{"formula": "Co₃GeSi₂", "sg": "Cmmm, no. 65", "case": "-1% (010) biaxial strain", "xc": "PET-OMat-S (machine-learned potential)", "energy relative to the unstrained cell [meV/atom]": 1.325, "mean in-plane stress, positive in tension [GPa]": -1.923}
{"formula": "InGaAlN₃", "sg": "Cm, no. 8", "xc": "GGA-PBE", "mean electron effective mass [m_e]": 0.16}
{"formula": "InSrN", "sg": "P42/mmc", "xc": "GGA-PBE", "density of states within about 0.2 eV of the Fermi level [states/eV per atom]": 0.490, "shear modulus (Hill average) [GPa]": 30.65, "Young's modulus (Hill average) [GPa]": 76.48, "elastic constant C11 [GPa]": 112.0, "elastic constant C12 [GPa]": 49.36, "elastic constant C13 [GPa]": 20.65}
{"formula": "Hf4Cr2BN", "sg": "P-3m1", "xc": "GGA-PBE", "volume [Å³/atom]": 16}
{"formula": "zinc-blende AlP", "sg": "F4̄3m, no. 216", "case": "-1% (110) biaxial strain", "xc": "GGA-PBEsol", "lowest optical phonon at the zone centre (negative if imaginary) [cm⁻¹]": 439.6, "mean electronic relative permittivity": 8.310, "long-wavelength refractive index (mean over directions)": 2.883, "experiment": "unstrained AlP (F-43m): electronic permittivity 7.54, refractive index 3.03 (near the band gap wavelength)"}
{"formula": "SnWO₅", "sg": "Pm, no. 6", "case": "under 10 GPa", "xc": "GGA-PBE", "volume [Å³/atom]": 13}
{"formula": "FeCoB₂", "sg": "P2₁/m, no. 11", "xc": "PET-OMat-S (machine-learned potential)", "lowest optical phonon at the zone centre (negative if imaginary) [cm⁻¹]": 191.7}
{"formula": "KLaHf2O6", "sg": "Pmm2", "xc": "GGA-PBE", "remark": "doubtful", "mean electron effective mass [m_e]": 0.78}